PBEsol run on BiIn3O6 (R3), neutral In vacancy (site 1 of 3), 30-atom cell, from the pure elements finished: formation enthalpy = 5.52 eV
PBEsol run on trigonal CSi7 (P3m1) finished: lattice parameter along the a axis = 3.638 angstrom, lattice parameter c = 12.22 angstrom, crystallographic density Dx = 2.473 g/cc, nearest-neighbor distance averaged over all atoms = 2.181 angstrom, min. internuclear distance = 1.925 angstrom
PBE run on B11 CuTi, (001) face, t_film = 5.8 Å finished: density of states within about 0.2 eV of the Fermi energy = 2.253 states/eV per atom
PBE+D3(BJ) run on trigonal MoSSe (P3m1), 2D sheet, 1-layer (remark: doubtful) finished: electron affinity (EA) = 3.58 eV
r2SCAN run on monoclinic Nb4LiNaO10 (C2/m) finished: density of states within about 0.4 eV of the Fermi energy = 0.185 states/eV per atom
rev-vdW-DF2 run on rhombohedral GeBiSbTe4 (R3m), phosphorus substituting for tellurium (P(Te)) (next to 3 Bi), on 1 of 16 sublattice sites finished: energy of substitution = 0.94 eV
LAK run on Al4AsP3 (P-43m) finished: volume per atom = 21.4 Å3/atom
SevenNet-l3i5 (machine-learned potential) run on monoclinic AgAuTe4 (P2/c), neutral missing silver atom (v(Ag)), 24-atom host supercell, chemical potentials taken from the elemental phases finished: formation enthalpy = 0.30 eV
PBE run on trigonal SnGe2SeTe2 (P3m1), (11-20) face, t_film = 4.2 Å (remark: doubtful: it includes the strain energy of another functional's geometry) finished: surface energy σ = 0.13 J m-2
PBE run on triclinic Ge11Si (P1), neutral missing germanium atom (v(Ge)) (site 7 of 11), supercell of 24 atoms, under silicon-rich conditions (remark: doubtful) finished: formation enthalpy = 2.19 eV
PBEsol run on Si4Ge3Sn (P3m1) finished: density of states within about 0.4 eV of the Fermi energy = 0.084 states/eV per atom
PBE run on beta-TaNO, (010) face, t_film = 7.6 Å finished: calculated bandgap energy = 0.70 eV; vs experiment: bulk TaNO (P21/c): band gap 2.4 eV (powder, diffuse reflectance)
PBEsol run on orthorhombic lithium magnesium nitride, (001) face, t_film = 10.0 Å finished: nearest-neighbor distance averaged over all atoms = 2.012 angstrom, vertical distance between the film's topmost and bottommost nuclei = 9.310 angstrom, min. internuclear distance = 1.802 angstrom
PBE+D3 run on rutile-type silica, (110) face, t_film = 11.9 Å finished: electron affinity (EA) = 4.21 eV; vs experiment: SiO2 (amorphous): electron affinity 0.9 eV (300 K, approximate)
PBEsol run on hexagonal zinc telluride (P6_3mc), (10-10) face, t_film = 14.8 Å finished: ionisation energy = 5.14 eV; vs experiment: ZnTe (phase not stated): ionisation energy 5.76 eV (photothreshold)
PBEsol run on cubic Au (gold) (Fm-3m), (111) face, t_film = 7.1 Å finished: work function φ = 5.26 eV; vs experiment: work function 5.3 eV (single crystal, (111) face)
PBE run on BaMg2N2 (P2/m), (110) surface, 8.0 Å film finished: nearest-neighbor distance averaged over all atoms = 2.175 angstrom, vertical distance between the film's topmost and bottommost nuclei = 5.718 angstrom, min. internuclear distance = 2.012 angstrom
LDA run on H-phase AlTi2N, (11-20) face, t_film = 6.0 Å (remark: doubtful: it includes the strain energy of another functional's geometry) finished: surface energy σ = 2.57 J m-2
PBEsol run on Mo (Im-3m), (110) surface, 4.5 Å film finished: work function φ = 4.49 eV; vs experiment: work function 4.95 eV ((110) face)
B3LYP run on tetragonal Zn4MgO5 (I4/mmm), (110) face, t_film = 8.5 Å finished: calculated minimum direct band gap = 3.399 eV; vs experiment: Zn0.8Mg0.2O (alloy, Fm-3m): smallest direct gap 4.73 eV (film, abstract says band gap)
LDA run on PbSiGe2 (Pmn21), (100) surface, 6.3 Å film finished: work function φ = 4.40 eV
PBEsol run on Al2CuS4, neutral missing sulfur atom (v(S)) (next to 3 Cu) in a sheet, 28-atom supercell finished: density of states within about 0.4 eV of the Fermi energy = 0.270 states/eV per atom
PBEsol run on B2 AuMg (Pm-3m), (110) surface, 13.8 Å film finished: density of states within about 0.2 eV of the Fermi energy = 0.291 states/eV per atom
BLYP run on cubic AlZnSc2 (Fm-3m), (110) face, t_film = 7.1 Å finished: work function φ = 3.01 eV
r2SCAN+rVV10 run on tetragonal Ti2PbBaO6 (I4mm) finished: enthalpy of formation = -3.05 eV per atom
PBE run on rhombohedral Pt3Te5Se (R3) finished: lattice parameter along the a axis = 6.995 angstrom, lattice parameter c = 16.11 angstrom
r2SCAN run on orthorhombic PdSr2O3 (Immm), nitrogen substituting for oxygen (N(O)) (next to 1 Pd), on 1 of 15 sublattice sites finished: lattice parameter along the a axis = 3.540 angstrom, length of lattice vector b = 4.019 angstrom, lattice parameter c = 12.85 angstrom, avg. dopant–NN distance = 1.945 angstrom, volume change per atom = 0.585 %
HSE03 run on InGaAs2 (P3m1), (11-20) surface, 8.4 Å film finished: calculated bandgap energy = 1.59 eV; vs experiment: Ga0.5In0.5As (alloy): band gap 0.8 eV (polycrystal, 100 K, direct, n = 5e16 to 2.5e18 cm-3, photoconductivity)
PBEsol run on Al4AsSb3 (P-43m) finished: calculated bandgap energy = 0.73 eV
revPBE+D3(BJ) run on 4H-tin disulfide, 2D sheet, 1-layer finished: electron affinity (EA) = 5.40 eV; vs experiment: SnS2 (P-3m1): electron affinity 4.16 eV (single crystal, 300 K, slight surface contamination, possible band bending, XPS and IPES)
PBE+D3(BJ) run on BiSb3S3Te3 (Cm), sheet, 1 layer finished: nearest-neighbor distance averaged over all atoms = 2.840 angstrom, out-of-plane distance between the outermost atoms = 7.203 angstrom, lattice parameter along the a axis = 4.081 angstrom, length of lattice vector b = 7.038 angstrom
PBEsol run on tetragonal PaBr4 (protactinium tetrabromide) (I4_1/amd), (101) face, t_film = 5.9 Å finished: largest on-site spin moment = 0.880 μB